DFT results

Crystal & Symmetry & Case & experiment & Functional & Remark & Result \\
\hline
orthorhombic LiH₂OI & #63 & - & - & PBE+D3 & - & theoretical bandgap 3.84 eV \\
L12 LuAl₃ & #221 & -1% biaxial strain parallel to (001) & unstrained LuAl3 (Pm-3m): band gap 0 eV (a metal, no gap) & WC & - & theoretical bandgap 0.00 eV \\
trigonal Ge₂In₂O₅ & #164 & - & - & GW (G0W0@PBE) & - & theoretical smallest valence-to-conduction band gap at the same k-point 0.706 eV \\
cubic TaB & #225 & lattice parameters set to TaC values & - & GGA-PBEsol & - & density of states within about 0.2 eV of the Fermi energy 0.172 states/eV per atom; average v_F 6.908 10⁵ m/s \\
hexagonal SiGe & #194 & - & - & GFN1-xTB (tight binding) & - & density of states within about 0.2 eV of the Fermi energy 0.460 states/eV per atom; average v_F 6.460 10⁵ m/s; shear modulus (VRH average) 35.19 GPa; Hill-averaged Young's modulus 94.94 GPa; ΔE relative to the WZ phase 354.8 meV per atom; Hill-averaged Poisson ratio 0.349 \\
BaCaSn2O6 & P4/mmm & - & - & GGA-PBE & - & mass density 6.036 g/cm^3; mean NN distance 2.219 angstrom; unit-cell edge length a 4.128 angstrom; cell parameter along the c axis 8.247 angstrom; average distance from the Ca site to its 12 nearest neighbors 2.872 angstrom \\
ZnC2S4 & P21/c & -1.5% uniaxial strain along [001], other dimensions held & - & r2SCAN+D3(BJ) & doubtful: the gap is so narrow that the bands may be crossed or inverted & theoretical smallest valence-to-conduction band gap at the same k-point 0.193 eV \\
orthorhombic Ba₃HfTi₂O₉ & #25 & +1.6% biaxial strain in (001), no Poisson relaxation & - & r²SCAN & doubtful & hole conductivity effective mass (directional harmonic mean) 1.316 m0; energy relative to the unstrained structure 7.964 meV per atom \\
trigonal Cs₂AgCrCl₆ & #164 & +2% axial strain in the [112̄0] direction & - & GGA-PBE & - & net magnetic moment μ 0.30 μB/atom \\
rhombohedral B₆O & #166 & +0.8% axial strain in the [11̄00] direction & - & GGA-PBEsol & doubtful & hole conductivity effective mass (directional harmonic mean) 0.538 m0 \\
orthorhombic PtRu₆CuAl₈ & #47 & - & - & SevenNet-l3i5 (machine-learned potential) & - & shear modulus (VRH average) 55.14 GPa; Hill-averaged Young's modulus 149.8 GPa \\
tetragonal YInF₆ & #123 & +1.5% biaxial strain parallel to (110) & - & GGA-PBEsol & - & energy relative to the unstrained structure 3.331 meV per atom; ⟨σ_∥⟩ (tension positive) 1.841 GPa \\